DFT results

| formula | symmetry | measured | method | volume [Å³/atom] |
|---|---|---|---|---|
| tetragonal Ni₄Co₄As₃P | #107 | - | DFT (PBEsol) | 11.7 |
| orthorhombic Al₂Ti | #59 | Al2Ti (Cmmm): volume = 16.09 Å³/atom (diffraction) | MACE-MPA-0 (machine-learned potential) | 16.4 |